Compound & Symmetry & System & Method & Remark & Result & expt. \\
\hline
FeZrCl6 & P-31c & neutral Zr vacancy, Zr-rich & r2SCAN+rVV10 & - & formation energy 7.4 eV & - \\
BaAg2SnS4 & P3121 & (01-14) surface & r²SCAN & - & surface energy 0.4 J/m² & - \\
C3 Mg2 Ti5 & No. 166 & - & r²SCAN & - & shear modulus 60 GPa; Young's modulus 153 GPa & - \\
Pt1 Rh1 Sn2 Sr1 (112) & No. 129 & - & r²SCAN & - & surface energy 1.0 J/m² & - \\
Mg3 Si2 & No. 127 & - & r²SCAN & - & formation energy -0.1 eV per atom & - \\
ScZr5N4 & C2/m & dilute Hf solute & r²SCAN & - & heat of solution of Hf -0.47 eV; heat of solution of Hf at saturation -0.17 eV; change of volume by one atom of Hf -0.2 Å³ & - \\
Sc3AsTe2 & R-3m & (01-12) surface & r2SCAN+rVV10 & - & surface energy 0.9 J/m² & - \\
Ti5N4 & I4/m & - & r²SCAN & - & volume 10 Å³ per atom & - \\
O4 Se1 Te1 & No. 9 & - & r2SCAN+rVV10 & - & formation energy -1.0 eV per atom & - \\
Co1 Sb1 Se1 & No. 198 & - & r2SCAN+rVV10 & - & density 8.05 g/cm³; energy above competing phases 20 meV/atom; cohesive energy 3.77 eV/atom & Co1 Sb1 Se1 (marcasite type, Pnnm): density = 7.68 g/cm³ (298 K, X-ray density) \\
β-SnSe & - & - & optB86b-vdW & - & volume 27 Å³ per atom & SnSe (Fm-3m): volume = 27.27 Å³/atom (diffraction) \\
Ba4 Fe4 O11 (111) & No. 38 & - & r²SCAN & - & surface energy 0.7 J/m² & - \\
Co2 Ga1 Zr2 & No. 127 & - & r²SCAN & - & net magnetic moment 0.0 μB per atom & - \\
C1 N2 Ta6 (0001) & No. 162 & - & r²SCAN & - & surface energy 2.9 J/m² & - \\
GaAl3O6 & P-1 & interstitial O & the study of a defect in DD-RSH-CAM (on r2SCAN's structures) & - & defect's acceptor level by DD-RSH-CAM, above the valence-band top 4.20 eV; defect's deepest level by DD-RSH-CAM, from the nearer band edge 3.54 eV & - \\
PuIn5 & Cmmm & - & r²SCAN & - & mean energy of a set of vacancies 0.35 eV & - \\
Nb1 Te3 (001) & No. 11 & - & r2SCAN+rVV10 & - & surface energy 0.2 J/m² & - \\
As1 Pt1 Y1 & No. 194 & - & r2SCAN+rVV10 & - & shear modulus 52 GPa; Young's modulus 136 GPa & - \\
As32 Cd8 Ge8 In15 Rh1 & No. 1 & - & HSE06 & - & calculated band gap 0.3 eV & - \\
La2 O4 Zn1 & No. 62 & - & r²SCAN & - & electrons' distance to the next band at their edge 1.01 eV; holes' least distance to the next band, among the states near their edge 0.00 eV; hole mass in the lightest direction 1.52 mₑ; hole mass in the heaviest direction 7.18 mₑ; distance from the holes' edge to the other spin's 0.00 eV; holes' distance to the next band at their edge 0.09 eV & - \\
La2 S5 Sn1 & No. 55 & - & r2SCAN+rVV10 & - & formation energy -1.8 eV per atom & - \\
Au2 Hg1 Pd8 & No. 12 & - & r²SCAN & - & formation energy -0.1 eV per atom & - \\
Se7 Te1 Zn8 & No. 216 & - & r2SCAN+rVV10 & - & density 5.40 g/cm³; energy above competing phases 13 meV/atom; cohesive energy 2.96 eV/atom & - \\
As1 Se2 & No. 12 & - & r2SCAN+D4 & - & volume 24 Å³ per atom & - \\
Hf1 N5 Zr5 & No. 12 & S interstitial & r²SCAN & with one N atom pushed out of its site, with the framework broken & binding energy of one added S atom 1.46 eV & - \\
Ti6C3N2H & No. 12 & - & r²SCAN & - & density 4.96 g/cm³; energy above competing phases 19 meV/atom; cohesive energy 6.52 eV/atom; states at Fermi level 0.34 per eV per atom & - \\
spinel Y2CdS4 & Fd-3m & neutral S vacancy, S-rich & r²SCAN & - & formation energy 3.9 eV & - \\
chalcopyrite CuInTe2 & - & - & HSE06 & - & calculated least direct gap 0.97 eV; calculated band gap with spin-orbit coupling 0.72 eV & band gap = 0.95 eV (chalcopyrite, 298 K), band gap = 1.06 eV \\
Mo1 Rh5 Ti6 (100) & No. 65 & - & r²SCAN & - & work function 4.5 eV & - \\
Bi2 Se6 Te1 (40-1) & No. 12 & - & r2SCAN+D4 & - & surface energy 0.1 J/m² & - \\
Mo2Ni3Si Laves phase (10-10) & - & - & r²SCAN & - & surface energy 2.9 J/m² & - \\
Ge1 Na1 Sb1 & No. 186 & - & r²SCAN & - & density 4.32 g/cm³; energy above competing phases 50 meV/atom; cohesive energy 2.75 eV/atom & - \\